crystal  symmetry  case  experiment  theory  volume [Å³/atom]
Zn₂KCsP₂  P3̄m1  -  -  PBEsol  25
CoLaSi  P4/nmm  -  -  SOGGA  19
B6Si  R-3m  -  B6Si (Pm-3m): volume = 10.06 Å³/atom (diffraction)  PBEsol  9
SnGaCuSe₄  I4̄  -  -  r2SCAN  25
AgBaO₂  Cmmm  -  -  MACE-MPA-0 (machine-learned potential)  18
Sn₃CuBa  I4mm  +0.5% (100) biaxial strain  -  HSE06  27
Ge₂Pb₅C  Pmm2  -  -  PET-OMat-S (machine-learned potential)  28
SnSi5  I-4m2  at 4.5 GPa  -  PBEsol  21
CoFeNb₁₀  I4/mmm  -  -  PET-OMat-S (machine-learned potential)  17
HgAg₂GeSSe₃  Cm  -  -  LDA  24
Ga₂AlP₂Sb  Imm2  -  -  HSE06  23
ilmenite cadmium metastannate  R3̄  uniaxially strained by +1.5% along [112̄0]  -  OFR2  13
Al₂RuTi  F4̄3m  -  -  PET-OMAD-S (machine-learned potential)  14
AuPdCa₂P₂  P6̄m2  -  -  MS1  21
Pd₂Si (palladium silicide)  Fm3̄m  -  Pd2Si (P-62m): volume = 13.94 Å³/atom (diffraction)  MACE-MPA-0 (machine-learned potential)  16
RhNbSi  F4̄3m  -  RhNbSi (Pnma): volume = 14.48 Å³/atom (diffraction)  PBEsol  17